Within GGA-PBEsol, K$_2$S (potassium sulphide) (No. 225) is found to have a G$_{VRH}$ of 10.15 GPa, an isotropic Young's modulus in the Voigt–Reuss–Hill (VRH) scheme of 26.18 GPa, an elastic modulus C$_{11}$ of 36.79 GPa, an elastic modulus C$_{12}$ of 12.77 GPa and an elastic modulus C$_{44}$ of 9.07 GPa. Within GGA-PBEsol, wurtzite beryllium sulfide (No. 186) is found to have a G$_{VRH}$ of 64.93 GPa, an isotropic Young's modulus in the Voigt–Reuss–Hill (VRH) scheme of 159.2 GPa, an elastic modulus C$_{11}$ of 190.1 GPa, an elastic modulus C$_{12}$ of 57.14 GPa and an elastic modulus C$_{13}$ of 39.01 GPa. Within GGA-PBEsol, CsCl-type rubidium chloride is found to have a G$_{VRH}$ of 11.73 GPa, an isotropic Young's modulus in the Voigt–Reuss–Hill (VRH) scheme of 29.54 GPa, an elastic modulus C$_{11}$ of 44.79 GPa, an elastic modulus C$_{12}$ of 8.22 GPa and an elastic modulus C$_{44}$ of 8.65 GPa. Experiment gives RbCl (NaCl structure, Fm-3m) a Young's modulus of 19.73 GPa (polycrystal, 298 K, Voigt-Reuss-Hill average of single-crystal constants, from single-crystal elastic constants). Experiment gives RbCl (cubic, Fm-3m) a shear modulus of 7.5 GPa (polycrystal, 293 K). chalcopyrite CdSiAs2 (I-42d) was studied in GGA-PBEsol, where its G$_{VRH}$ equals 32.24 GPa, its isotropic Young's modulus in the Voigt–Reuss–Hill (VRH) scheme equals 83.38 GPa, its elastic modulus C$_{11}$ equals 100.3 GPa, its elastic modulus C$_{12}$ equals 50.58 GPa and its elastic modulus C$_{13}$ equals 54.13 GPa. TaVN$_2$ (No. 187) was studied in SevenNet-l3i5 (machine-learned potential), where its G$_{VRH}$ equals 92.79 GPa, its isotropic Young's modulus in the Voigt–Reuss–Hill (VRH) scheme equals 254.8 GPa, its elastic modulus C$_{11}$ equals 463.0 GPa, its elastic modulus C$_{12}$ equals 264.2 GPa, its elastic modulus C$_{13}$ equals 247.9 GPa and its elastic modulus C$_{33}$ equals 574.2 GPa. Within PET-OMat-S (machine-learned potential), LiNi$_2$Ge (No. 225) (in the LiNi$_2$Sn lattice) is found to have a G$_{VRH}$ of 18.95 GPa, an isotropic Young's modulus in the Voigt–Reuss–Hill (VRH) scheme of 50.89 GPa, an elastic modulus C$_{11}$ of 58.81 GPa, an elastic modulus C$_{12}$ of 51.44 GPa, an elastic modulus C$_{44}$ of 46.99 GPa and a ν$_{VRH}$ of 0.343. Ti$_2$CuAl (No. 139) was studied in EAM (force field), where its G$_{VRH}$ equals 33.82 GPa, its isotropic Young's modulus in the Voigt–Reuss–Hill (VRH) scheme equals 91.32 GPa, its elastic modulus C$_{11}$ equals 131.4 GPa, its elastic modulus C$_{12}$ equals 92.05 GPa, its elastic modulus C$_{13}$ equals 90.68 GPa and its elastic modulus C$_{33}$ equals 110.6 GPa. TiWCuAl (No. 216) was studied in PET-MAD-S 1.6 (machine-learned potential), where its G$_{VRH}$ equals 33.44 GPa, its isotropic Young's modulus in the Voigt–Reuss–Hill (VRH) scheme equals 93.56 GPa, its elastic modulus C$_{11}$ equals 169.5 GPa, its elastic modulus C$_{12}$ equals 146.5 GPa, its elastic modulus C$_{44}$ equals 65.80 GPa and its ν$_{VRH}$ equals 0.399. Within PET-OMAD-S (machine-learned potential), HfGeO$_4$ (hafnium germanate) (No. 109) is found to have a G$_{VRH}$ of 97.21 GPa, an isotropic Young's modulus in the Voigt–Reuss–Hill (VRH) scheme of 252.8 GPa, a highest zone-center phonon frequency of the computed cell of 819.5 cm-1, a ΔH$_{mix}$ relative to GeO$_2$ (P42/mnm) and HfO$_2$ (P42/mnm) of 82.20 meV atom⁻¹, a ν$_{VRH}$ of 0.300 and a polycrystalline longitudinal elastic wave velocity v$_l$ of 6.533 km s⁻¹. Within GGA-PBEsol, KH (Fm-3m) is found to have a G$_{VRH}$ of 11.41 GPa, an isotropic Young's modulus in the Voigt–Reuss–Hill (VRH) scheme of 27.41 GPa, an elastic modulus C$_{11}$ of 33.63 GPa, an elastic modulus C$_{12}$ of 6.12 GPa and an elastic modulus C$_{44}$ of 10.06 GPa. ScAuO$_2$ (No. 194) was studied in GGA-PBEsol, where its G$_{VRH}$ equals 43.54 GPa, its isotropic Young's modulus in the Voigt–Reuss–Hill (VRH) scheme equals 119.1 GPa, its elastic modulus C$_{11}$ equals 209.7 GPa, its elastic modulus C$_{12}$ equals 76.14 GPa and its elastic modulus C$_{13}$ equals 119.1 GPa. Within GGA-PBEsol, AlH3 (R-3c) is found to have a G$_{VRH}$ of 49.21 GPa, an isotropic Young's modulus in the Voigt–Reuss–Hill (VRH) scheme of 104.8 GPa, an elastic modulus C$_{11}$ of 91.81 GPa, an elastic modulus C$_{12}$ of -8.12 GPa and an elastic modulus C$_{13}$ of 20.52 GPa. Within PET-OMAD-S (machine-learned potential), Cd$_2$MgS$_3$ (No. 156) is found to have a G$_{VRH}$ of 16.61 GPa, an isotropic Young's modulus in the Voigt–Reuss–Hill (VRH) scheme of 45.51 GPa, an elastic modulus C$_{11}$ of 86.10 GPa, an elastic modulus C$_{12}$ of 47.58 GPa, an elastic modulus C$_{13}$ of 41.70 GPa and an elastic modulus C$_{33}$ of 90.94 GPa. cadmium dolomite (Cd$_{0.5}$Mg$_{0.5}$CO$_3$) was studied in PET-OMAD-S (machine-learned potential), where its G$_{VRH}$ equals 48.00 GPa, its isotropic Young's modulus in the Voigt–Reuss–Hill (VRH) scheme equals 125.2 GPa, its elastic modulus C$_{11}$ equals 220.2 GPa, its elastic modulus C$_{12}$ equals 87.45 GPa, its elastic modulus C$_{13}$ equals 69.94 GPa and its elastic modulus C$_{33}$ equals 117.6 GPa. Within PET-OMAD-S (machine-learned potential), ordered Hf$_{0.75}$Ti$_{0.25}$C (No. 221) is found to have a G$_{VRH}$ of 158.2 GPa, an isotropic Young's modulus in the Voigt–Reuss–Hill (VRH) scheme of 387.5 GPa, a highest zone-center phonon frequency of the computed cell of 592.6 cm-1, a ΔH$_{mix}$ relative to TiC (Fm$\bar{3}$m) and HfC (Fm$\bar{3}$m) of 44.54 meV atom⁻¹, a ν$_{VRH}$ of 0.225 and a polycrystalline longitudinal elastic wave velocity v$_l$ of 6.318 km s⁻¹. ZrNbC2 (P4/mmm) was studied in PET-OMAD-S (machine-learned potential), where its G$_{VRH}$ equals 154.3 GPa, its isotropic Young's modulus in the Voigt–Reuss–Hill (VRH) scheme equals 383.4 GPa, its highest zone-center phonon frequency of the computed cell equals 608.9 cm-1, its ΔH$_{mix}$ relative to ZrC (Fm$\bar{3}$m) and NbC (Fm$\bar{3}$m) equals -27.92 meV atom⁻¹, its ν$_{VRH}$ equals 0.242 and its polycrystalline longitudinal elastic wave velocity v$_l$ equals 7.870 km s⁻¹. When Zr0.5Nb0.5C (alloy, Fm-3m) is measured, the Young's modulus is 451 GPa (before irradiation). Within PET-OMAD-S (machine-learned potential), GaB$_3$P$_4$ (No. 215) is found to have a G$_{VRH}$ of 95.81 GPa, an isotropic Young's modulus in the Voigt–Reuss–Hill (VRH) scheme of 232.7 GPa, a highest zone-center phonon frequency of the computed cell of 702.8 cm-1, a ΔH$_{mix}$ relative to BP (F$\bar{4}$3m) and GaP (F$\bar{4}$3m) of 196.9 meV atom⁻¹, a ν$_{VRH}$ of 0.214 and a Vickers hardness (empirical model) of 14.47 GPa. Within GGA-PBEsol, rock-salt RbF (Fm-3m) is found to have a G$_{VRH}$ of 14.44 GPa, an isotropic Young's modulus in the Voigt–Reuss–Hill (VRH) scheme of 37.16 GPa, an elastic modulus C$_{11}$ of 59.70 GPa, an elastic modulus C$_{12}$ of 13.65 GPa, an elastic modulus C$_{44}$ of 10.47 GPa and a ν$_{VRH}$ of 0.286. Experiment gives it a shear modulus of 12.7 GPa (single crystal, Voigt-Reuss-Hill average of single-crystal constants), a Young's modulus of 33.35 GPa (NaCl structure, polycrystal, 298 K, Voigt-Reuss-Hill average of single-crystal constants, from single-crystal elastic constants), a C11 of 55.09 GPa (NaCl type, single crystal, 300 K), a C12 of 13.5 GPa, a C44 of 9.3 GPa (NaCl type, single crystal, 298 K) and a Poisson's ratio of 0.299 (NaCl structure, polycrystal, 298 K, Voigt-Reuss-Hill average of single-crystal constants, from single-crystal elastic constants). ordered Mg$_{0.5}$Zn$_{0.5}$Te (No. 115) was studied in GGA-PBEsol, where its G$_{VRH}$ equals 16.07 GPa, its isotropic Young's modulus in the Voigt–Reuss–Hill (VRH) scheme equals 42.89 GPa, its highest zone-center phonon frequency of the computed cell equals 275.8 cm-1, its ΔH$_{mix}$ relative to ZnTe (F$\bar{4}$3m) and MgTe (F$\bar{4}$3m) equals 18.89 meV atom⁻¹, its ν$_{VRH}$ equals 0.334 and its polycrystalline longitudinal elastic wave velocity v$_l$ equals 3.712 km s⁻¹. B2 Mo$_{0.5}$W$_{0.5}$ (No. 221) was studied in PET-OMAD-S (machine-learned potential), where its G$_{VRH}$ equals 107.7 GPa, its isotropic Young's modulus in the Voigt–Reuss–Hill (VRH) scheme equals 286.2 GPa, its highest zone-center phonon frequency of the computed cell equals 236.6 cm-1, its mixing energy relative to Mo and W in the Im$\bar{3}$m structure equals -5.154 meV atom⁻¹, its ν$_{VRH}$ equals 0.329 and its polycrystalline longitudinal elastic wave velocity v$_l$ equals 5.310 km s⁻¹. Within GGA-PBEsol, zinc-blende CdSe (F-43m) is found to have a G$_{VRH}$ of 15.61 GPa, an isotropic Young's modulus in the Voigt–Reuss–Hill (VRH) scheme of 42.62 GPa, an elastic modulus C$_{11}$ of 64.57 GPa, an elastic modulus C$_{12}$ of 46.56 GPa, an elastic modulus C$_{44}$ of 22.57 GPa and a highest zone-center phonon frequency of the computed cell of 183.5 cm-1. Experimentally, CdSe (F-43m) has a Young's modulus of 53 GPa (film, on GaSb (211)B substrate, nanoindentation). Experimentally, CdSe (P63mc) has a shear modulus of 15.3 GPa. Within MACE-MPA-0 (machine-learned potential), ordered Sc$_{0.5}$In$_{0.5}$N (No. 156) is found to have a G$_{VRH}$ of 44.62 GPa, an isotropic Young's modulus in the Voigt–Reuss–Hill (VRH) scheme of 118.0 GPa, an elastic modulus C$_{11}$ of 187.0 GPa, an elastic modulus C$_{12}$ of 96.29 GPa, an elastic modulus C$_{13}$ of 73.37 GPa and an elastic modulus C$_{33}$ of 146.8 GPa. Within GGA-PBEsol, K4IBr3 (Pm-3m) is found to have a G$_{VRH}$ of 7.42 GPa, an isotropic Young's modulus in the Voigt–Reuss–Hill (VRH) scheme of 18.97 GPa, a highest zone-center phonon frequency of the computed cell of 146.3 cm-1, a ΔH$_{mix}$ relative to KI (Fm$\bar{3}$m) and KBr (Fm$\bar{3}$m) of 14.42 meV atom⁻¹, a ν$_{VRH}$ of 0.278 and a polycrystalline longitudinal elastic wave velocity v$_l$ of 2.888 km s⁻¹. Within GGA-PBEsol, GaBP$_2$ (No. 156) (biaxially strained by +2% in the (0001) plane) is found to have a G$_{VRH}$ of 76.48 GPa, an isotropic Young's modulus in the Voigt–Reuss–Hill (VRH) scheme of 182.1 GPa, an elastic modulus C$_{11}$ of 191.5 GPa, an elastic modulus C$_{12}$ of 41.25 GPa and an elastic modulus C$_{13}$ of 34.42 GPa. Within GGA-PBEsol, galena (lead(II) sulfide) (No. 225) is found to have a G$_{VRH}$ of 32.26 GPa, an isotropic Young's modulus in the Voigt–Reuss–Hill (VRH) scheme of 81.99 GPa, an elastic modulus C$_{11}$ of 145.0 GPa, an elastic modulus C$_{12}$ of 16.87 GPa, an elastic modulus C$_{44}$ of 19.60 GPa and a ν$_{VRH}$ of 0.271. In experiments on it, the shear modulus is 32.6 GPa (galena), the Young's modulus is 68.95 GPa (polycrystal, resonant ultrasound spectroscopy), the C11 is 126 GPa (cubic, single crystal, 298 K), the C12 is 28.9 GPa (galena, 298 K), the C44 is 24.8 GPa (300 K) and the Poisson's ratio is 0.28 (300 K, ultrasonic pulse-echo). rock-salt silver bromide was studied in GGA-PBE, where its G$_{VRH}$ equals 9.04 GPa, its isotropic Young's modulus in the Voigt–Reuss–Hill (VRH) scheme equals 25.27 GPa, its elastic modulus C$_{11}$ equals 57.99 GPa, its elastic modulus C$_{12}$ equals 32.66 GPa, its elastic modulus C$_{44}$ equals 7.19 GPa and its ν$_{VRH}$ equals 0.398. As measured, AgBr (Fm-3m) has a shear modulus of 8.7 GPa (treated as isotropic solid), a Young's modulus of 25.3 GPa, a C11 of 56.2 GPa (rock salt, single crystal), a C12 of 32.7 GPa (NaCl type, single crystal, 300 K, adiabatic), a C44 of 7.28 GPa (rock salt, single crystal) and a Poisson's ratio of 0.401 (treated as isotropic solid). ordered Ga$_{0.5}$Al$_{0.5}$N (No. 166) (biaxially strained by +2% in the (11$\bar{2}$0) plane) was studied in GGA-PBEsol, where its G$_{VRH}$ equals 155.8 GPa, its isotropic Young's modulus in the Voigt–Reuss–Hill (VRH) scheme equals 376.3 GPa, its strain-induced change in total energy equals 12.45 meV atom⁻¹, its mean in-plane stress σ$_∥$ (positive = tensile) equals 11.37 GPa and its ν$_{VRH}$ equals 0.208. Within PET-OMAD-S (machine-learned potential), defect chalcopyrite HgGa2Te4 (I-4) is found to have a G$_{VRH}$ of 17.19 GPa, an isotropic Young's modulus in the Voigt–Reuss–Hill (VRH) scheme of 43.08 GPa, an elastic modulus C$_{11}$ of 41.36 GPa, an elastic modulus C$_{12}$ of 18.40 GPa, an elastic modulus C$_{13}$ of 24.21 GPa and an elastic modulus C$_{33}$ of 48.35 GPa. CaSi2Ge2 (P-3m1) was studied in MACE-MPA-0 (machine-learned potential), where its G$_{VRH}$ equals 12.47 GPa, its isotropic Young's modulus in the Voigt–Reuss–Hill (VRH) scheme equals 34.81 GPa, its elastic modulus C$_{11}$ equals 68.59 GPa, its elastic modulus C$_{12}$ equals 63.14 GPa, its elastic modulus C$_{13}$ equals 39.16 GPa and its elastic modulus C$_{33}$ equals 82.95 GPa. Heusler ZrNi$_2$Ga (No. 225) was studied in PET-OMAD-S (machine-learned potential), where its G$_{VRH}$ equals 25.56 GPa, its isotropic Young's modulus in the Voigt–Reuss–Hill (VRH) scheme equals 72.67 GPa, its elastic modulus C$_{11}$ equals 188.1 GPa, its elastic modulus C$_{12}$ equals 137.1 GPa, its elastic modulus C$_{44}$ equals 25.60 GPa and its ν$_{VRH}$ equals 0.421. Li$_5$Mg$_3$ (No. 65) was studied in PET-OMAD-S (machine-learned potential), where its G$_{VRH}$ equals 11.67 GPa, its isotropic Young's modulus in the Voigt–Reuss–Hill (VRH) scheme equals 29.71 GPa, its highest zone-center phonon frequency of the computed cell equals 331.9 cm-1, its ν$_{VRH}$ equals 0.273, its polycrystalline longitudinal elastic wave velocity v$_l$ equals 5.768 km s⁻¹ and its aggregate shear-wave velocity V$_S$ equals 3.224 km s⁻¹. Within MACE-MPA-0 (machine-learned potential), TiWRuCu (No. 99) is found to have a G$_{VRH}$ of 69.06 GPa, an isotropic Young's modulus in the Voigt–Reuss–Hill (VRH) scheme of 186.2 GPa, an elastic modulus C$_{11}$ of 279.6 GPa, an elastic modulus C$_{12}$ of 212.9 GPa, an elastic modulus C$_{13}$ of 157.4 GPa and an elastic modulus C$_{33}$ of 246.0 GPa.